According to MS-B86bl, Cd2Hg3Te5 (R3m) has a volume of 35.5 Å^3/atom.

According to DFT (LDA), Tl6Si5 (R-3c) (remark: doubtful: it includes the strain energy of another functional's geometry) has a formation energy of 0.50 eV atom⁻¹.

According to DFT-r2SCAN, Cs3RbCu2P2 (Pm) (biaxial ε∥ = -1.2%, (100) plane) has a lattice parameter a of 6.402 angstrom, a b lattice parameter of 6.168 angstrom, a c lattice constant of 6.920 angstrom, a ρ_calc of 4.375 g cm⁻³, a ⟨dNN⟩ of 2.893 angstrom and a shortest Rb nearest-neighbour distance of 3.525 angstrom.

According to PET-OMAD-S+D3(BJ) (machine-learned potential), I2Cl (P1) has a highest Gamma-point phonon wavenumber of the calculated cell of 311.1 1/cm.

At the DFT-r2SCAN level, Cs2Rb2I3Br (Cm) shows a volume of 52.1 Å^3/atom.

According to r2SCAN+D3(BJ), 1T-SnSe2 (biaxial ε∥ = +3%, (0001) plane) has a volume of 27.1 Å^3/atom. As measured, unstrained SnSe2 (P-3m1) has a volume of 25.73 Å³/atom (diffraction).

At the vdW-DF-cx level, SrGeAs2O8 (C2/m) shows a formation energy of -1.80 eV atom⁻¹.

According to HISS+SOC, TaRuIrCu (Pmmm) has a calculated energy band gap of 0.00 eV.